Calculated properties

Task: estimate the r2SCAN result for Al₆CuRu₂ (C2/m).
Answer: density of states N(E) averaged over approximately EF ± 0.2 eV 0.191 states/eV per atom

Q: What does LDA give for TaMoS₄ (P6̄m2)?
A: The density of states N(E) averaged over approximately EF ± 0.2 eV is 0.397 states/eV per atom.

Task: estimate the r2SCAN result for MgB₂Si₂ (Pnnm).
Answer: density of states N(E) averaged over approximately EF ± 0.2 eV 0.190 states/eV per atom

Task: estimate the PBEsol result for PdPt₃GeSi₃ (Pm) (under biaxial strain of +1% in the (010) plane).
Answer: density of states N(E) averaged over approximately EF ± 0.2 eV 0.248 states/eV per atom, strain energy Es 1.883 meV per atom and avg. in-plane stress (+ = tension) 2.141 GPa

Q: What does MS2 give for Ti2TaVSi4 (Pmmm) (+0.75% uniaxial strain along [010])?
A: The density of states N(E) averaged over approximately EF ± 0.2 eV is 0.495 states/eV per atom.

Task: estimate the PBE result for Ta₂HfC₃ (P3̄m1) (-0.5% strain applied along the [11̄00] axis).
Answer: density of states N(E) averaged over approximately EF ± 0.2 eV 0.269 states/eV per atom, strain energy Es 0.430 meV per atom and uniaxial tensile stress (negative in compression) -2.473 GPa

Q: What does PW91 give for Ni₃Pd (P4/mmm)?
A: The density of states N(E) averaged over approximately EF ± 0.2 eV is 1.640 states/eV per atom, the mean carrier speed at the Fermi energy is 2.293 10⁵ m/s, the spin polarization near the Fermi level is -74.69 % and the maximum atom-resolved spin moment is 0.685 μ_B.

Task: estimate the AM05 result for RuSrO₃ (I4/mcm) (+1.2% strain applied along the [100] axis).
Answer: density of states N(E) averaged over approximately EF ± 0.2 eV 0.603 states/eV per atom, spin polarization near the Fermi level -16.76 % and maximum atom-resolved spin moment 1.039 μ_B
Experimentally, unstrained RuSrO3 (Pnma) has an ordered moment of 1.4 μB (for Ru, neutron powder diffraction).